Computed values

Compound	Symmetry	System	Functional	Result	experiment
Ta3MnFe8Al4	Pm-3m	-	r2SCAN	ρ 9.74 g/cm³; decomposition energy (negative if stable) 55 meV per atom; cohesive energy E_c 5.13 eV atom⁻¹	-
ICl3	P2_12_12_1	-	HSE06+D3	enthalpy of formation -0.28 eV atom⁻¹	ICl3 (P-1): formation enthalpy -88.28 kJ/mol (298 K)
Bi3Se4	R-3m	-	r2SCAN+D4	volume per atom 29.4 Å^3/atom	volume 29.67 Å³/atom (diffraction)
V6Bi	P4/nmm	-	r2SCAN	net magnetization 0.00 μ_B/atom	-
InSb2Se4Cl	C2/m	-	mBJ	calculated minimum direct gap minus fundamental gap with the modified Becke–Johnson potential 0.13 eV	-
CrNiSb2 (10-12)	P-3m1	-	r2SCAN	vacuum work function 4.74 eV	-
Pd3S	Cmcm	-	LDA	modulus of rigidity 50 GPa; Young's modulus of elasticity 136 GPa	-
CsMoBr4	R3m	-	r2SCAN	phonon MFP at 50% of cumulative κ_L at 300 K from the Boltzmann transport equation with r2SCAN 7.8 nm; four-phonon scattering fraction for heat-carrying modes at 300 K from the Boltzmann transport equation with r2SCAN 19.1 %	-
La4Ti3O12 (11-21)	P31c	-	r2SCAN	γ_surf 1.14 J/m^2	-
CuAlGeSiAs4	I-4	wavelength: 193	HSE06 with independent particles, at long wavelengths	n(0) (HSE06, IPA) 3.31; long-wavelength birefringence in the independent-particle approximation with HSE06 bands 0.010	-
LiYF4	I41/amd	-	r2SCAN	enthalpy of formation -4.03 eV atom⁻¹	-
In2RhTa3O6F12	P-3	-	r2SCAN+rVV10	ρ 6.17 g/cm³; decomposition energy (negative if stable) 67 meV per atom; cohesive energy E_c 5.50 eV atom⁻¹	-